Sr2GaSn (Amm2) | DFT-r2SCAN | reflectivity for light of wavelength 450 nm: 46 % | reflectivity for light of wavelength 550 nm: 45 % | reflectivity for light of wavelength 633 nm: 45 % | reflectivity for light of wavelength 650 nm: 46 %
Mg₄TiIn₅ (P4/mmm) | DFT-r2SCAN | density of states at the Fermi level: 0.45 per eV per atom
DyCd2SbO6 (R3) | DFT-r2SCAN | energy spacing of the two uppermost valence bands: 0.00 eV
Ta₆FeRu (I4/mmm) | DFT-r2SCAN | total DOS at the Fermi energy calculated with SOC: 0.47 per eV per atom | E_coh with spin-orbit coupling: 7.14 eV/atom
Cu₄MgGa₂Al₂O₄(AsO₄)₄ (P1) | DFT-r2SCAN | nearest-neighbour As–O distance: 1.67 Å | nearest-neighbour Al–O distance: 1.73 Å | nearest-neighbour Ga–O distance: 1.79 Å | nearest-neighbour Cu–O distance: 1.88 Å | nearest-neighbour Mg–O distance: 2.02 Å
ZrO₂ (Pnma) | DFT-HSE06 | calculated Eg^dir: 5.95 eV | calculated band gap including spin-orbit coupling: 5.80 eV; vs experiment: ZrO2 (monoclinic, P21/c): smallest direct gap = 5.3 eV (electron energy loss spectroscopy); ZrO2 (phase not stated): band gap = 5.8 eV (gate oxide)
Ti₅AlGe₃ (P6₃/mcm) | DFT-r2SCAN | volume scaling exponent of the magnetic moment: 3.39 | K: 135 GPa
Rb₂SiS₃ (C2/m) | r2SCAN+rVV10 | Vzz at the Si nucleus: -3.66 ×10²¹ V/m² | (Vxx − Vyy)/Vzz at the Si site: 0.75
FrLiCO₃ (P2₁/c) | DFT-r2SCAN | average atomic basin volume of francium from Bader analysis: 38.9 Å^3 | average atomic basin volume of lithium from Bader analysis: 3.1 Å^3 | average atomic basin volume of carbon from Bader analysis: 3.3 Å^3 | average atomic basin volume of oxygen from Bader analysis: 17.1 Å^3
PbNiF₆ (R3̄) | r2SCAN+U shifted to the HSE06 gap | n⊥c (λ = 589 nm): 1.69 | refractive index along the c axis at 589 nm: 1.71
Ni9Zn2Ga (P4/mmm) | DFT-r2SCAN | volume-normalised absorption cross-section of a small spherical particle in water over 400–700 nm: 18 μm²/μm³ | volume-normalised absorption cross-section of a small spherical particle in water over 700–1350 nm: 3.4 μm²/μm³
Ca9Y3Co4O24 (P1) | r2SCAN+U | bulk modulus: 114 GPa